Simulation summary

LiEuN (P42/mmc) by r2SCAN meta-GGA -> net magnetization 2.33 μB per atom
Ni13Ir8Si2B6 (Fm-3m) by r2SCAN meta-GGA -> net magnetization 0.16 μB per atom
KSrCaYTe4 (Imma) by r2SCAN+rVV10 -> net magnetization 0.00 μB per atom
rhombohedral Hg3Bi2Sb2 (R3m) by r2SCAN+D4 -> net magnetization 0.00 μB per atom
La8Ti7IrNb7WO48 (P1) by r2SCANh -> net magnetization 0.00 μB per atom
tetragonal ZrGeAs (P4/nmm) by r2SCAN meta-GGA -> net magnetization 0.00 μB per atom
orthorhombic NdCuO3 (Pnma) by r2SCAN+U (remark: 4f moments left out) -> net magnetization 0.00 μB per atom
triclinic MoAs2S (P-1) by HSE06+D3 -> net magnetization 0.00 μB per atom
rhombohedral ordered Na0.5Li0.5BiSe2 (R-3m) by r2SCAN+rVV10 -> net magnetization 0.00 μB per atom
tetragonal Ti4Au4C3 (P4/mmm) by r2SCAN meta-GGA (remark: the magnetic order is undecided) -> net magnetization 0.07 μB per atom
tetragonal Fe2CoPt (P4/mmm) by r2SCAN meta-GGA -> net magnetization 0.00 μB per atom
orthorhombic CsPd2As2 (Cmcm) by r2SCAN meta-GGA -> net magnetization 0.00 μB per atom
hexagonal NiPt (P63/mmc) by r2SCAN meta-GGA -> net magnetization 0.57 μB per atom [experimental value: Ni0.5Pt0.5 (alloy, Fm-3m): saturation moment per atom 0.22 μB (average moment per atom)]
hexagonal ThPd3Be2 (P6/mmm) by r2SCAN meta-GGA (remark: the magnetic order is undecided) -> net magnetization 0.06 μB per atom
Ta2VO6 (P42/mnm) by HSE06 hybrid DFT -> net magnetization 0.00 μB per atom
cubic Sr3SnSeS3 (Pm-3m) by r2SCAN meta-GGA -> net magnetization 0.00 μB per atom